At the r2SCAN+rVV10 level, LaRhBi2 in P4/nmm, tetragonal shows a V/N of 26.5 Å3/atom. At the r²SCAN level, YAlF6 in Fm-3m, cubic shows a V/N of 15.7 Å3/atom. At the r²SCAN level, UTa2O8 in C2/m, monoclinic shows a V/N of 12.2 Å3/atom. At the r²SCAN level, La2In in Cmcm, orthorhombic shows a V/N of 31.7 Å3/atom. At the r²SCAN level, Zr9S2 in I41/amd, tetragonal shows a V/N of 21.0 Å3/atom. In the lab, Zr9S2 (I41/amd) shows a volume of 20.77 Å³/atom (diffraction). According to r2SCAN+U, InPu2Cl6 in P-31m, trigonal has a V/N of 34.3 Å3/atom. At the r²SCAN level, FeIr2Pt in I-4m2, tetragonal shows a V/N of 14.1 Å3/atom. According to r²SCAN, NiPd8Cu2 in C2/m, monoclinic has a V/N of 14.1 Å3/atom. According to r²SCAN, La5InAl5 in P-6m2, hexagonal has a V/N of 26.6 Å3/atom. According to r²SCAN, Na3TmSi2O7 in P63, hexagonal has a V/N of 13.2 Å3/atom. According to r²SCAN, MgCuAuGa in F-43m, cubic has a V/N of 15.4 Å3/atom. At the r²SCAN level, FeTi5N6 in C2/m shows a V/N of 9.5 Å3/atom.